Computed values

Compound  Symmetry  System  expt.  Functional  Theoretical band gap [eV]
C<sub>4</sub>N<sub>6</sub>  Cmce, no. 64  -  -  GLLB-SC  2.8
GaAlBi2  I-42d  -  -  mTASK  0.0
MgZnTe2  P-4m2  -2.25% biaxial strain in the (001) plane, other dimensions held  -  HSE06  2.8
Ag<sub>2</sub>SrGeCl<sub>6</sub>  R3, no. 146  -  -  r²SCAN+rVV10+SOC  3.3
VWSe<sub>3</sub>Te  P3m1, no. 156  in the NbWSe<sub>3</sub>Te lattice  -  LDA  0.0
In<sub>2</sub>Ga<sub>3</sub>AsBi<sub>4</sub>  R3m, no. 160  -  -  vdW-DF2  0.0
Ta3MoSi2  Fmm2  -  -  PBEsol+DMFT  0.0
ordered In<sub>1.5</sub>Al<sub>0.5</sub>O<sub>3</sub>  P-6m2, no. 187  +1.6% uniaxial deformation along [11-20]  -  DD-r²SCANH  3.6
Mg<sub>2</sub>ScWSO<sub>5</sub>  P1, no. 1  -  -  HSE06  0.0
SrCaSc<sub>2</sub>P<sub>2</sub>O<sub>2</sub>  Pm, no. 6  -  -  SG4  1.3
L10 PtMn  -  -  band gap = 0 eV (metallic, no gap)  SCAN  0.0
hexagonal TaB<sub>2</sub>  -  -3% uniaxial deformation along [11-20]  unstrained TaB2 (P6/mmm): band gap = 0 eV (metallic, no gap)  HSE06  0.0
calcium lanthanum nickel silicide (CaLaNi<sub>2</sub>Si<sub>4</sub>)  Amm2, no. 38  at 4 GPa  -  r2SCAN  0.0
Ta5Ru  C2/m  +3% uniaxial strain along [010]  -  PBEsol  0.0
cesium barium cadmium selenide (Cs<sub>2</sub>BaCd<sub>2</sub>Se<sub>4</sub>)  C2/m, no. 12  +1.2% uniaxial deformation along [100]  -  DD-RSH-CAM  3.1
silver lead chloride (Ag<sub>2</sub>PbCl<sub>4</sub>)  C2/m, no. 12  in the Ag<sub>2</sub>PbBr<sub>4</sub> lattice  -  GFN1-xTB (tight binding)  2.9
TaZr<sub>2</sub>CN<sub>2</sub>  Imm2, no. 44  -  -  LDA  0.0
potassium indium bismuth chloride (K<sub>2</sub>InBiCl<sub>6</sub>)  R3, no. 146  [11-20]–[0001] shear strain: +2.25%  -  DD-r²SCANH  4.1
Pb<sub>2</sub>Ge<sub>2</sub>SeTe<sub>3</sub>  R-3m, no. 166  -  -  B3LYP  1.0
MgZn<sub>5</sub>S<sub>4</sub>Se<sub>2</sub>  P3m1, no. 156  biaxially strained by +2% in the (0001) plane  -  LDA  1.4
H3F2  P1  at 6 GPa  -  DD-r²SCANH  14.8
lead zinc telluride (PbZn<sub>2</sub>Te<sub>3</sub>)  Imm2, no. 44  -  -  GLLB-SC  1.6
intermetallic HfTaCoNi  Amm2, no. 38  -  -  HSE12s  0.0
rocksalt ScN  Fm-3m, no. 225  +1.5% uniaxial deformation along [111]  unstrained ScN (Fm-3m): band gap = 0.9 eV  WC  0.0
Au<sub>3</sub>GeBi<sub>2</sub>  I4/mmm, no. 139  -  -  r2SCAN  0.0
ZnAs  Pbca  at 8 GPa  ZnAs (Pbca) at ambient pressure: band gap = 0.9 eV (diffuse reflectance)  HSE06  1.0
Sr<sub>3</sub>Ga<sub>3</sub>Ge<sub>2</sub>SbO<sub>14</sub>  P321, no. 150  biaxially strained by +1.5% in the (0001) plane  -  evGW@r²SCAN  6.1
Ga<sub>3</sub>AlSbAs<sub>3</sub>  P3m1, no. 156  -  -  LDA  0.0
ordered In<sub>0.2</sub>Al<sub>0.8</sub>Sb  Imm2, no. 44  -  -  r2SCAN  1.3
indium aluminum arsenide (InAl<sub>2</sub>As<sub>3</sub>)  Imm2, no. 44  at 2 GPa  -  HSE06  2.0
zirconium titanium oxide (ZrTi<sub>2</sub>O<sub>6</sub>)  Cm, no. 8  -  -  r²SCAN+D3(BJ)-ATM  3.4
rutile-type ZrO<sub>2</sub>  P4<sub>2</sub>/mnm, no. 136  at 4 GPa  ZrO2 (P21/c) at ambient pressure: band gap = 5.5 eV  HSE06  5.2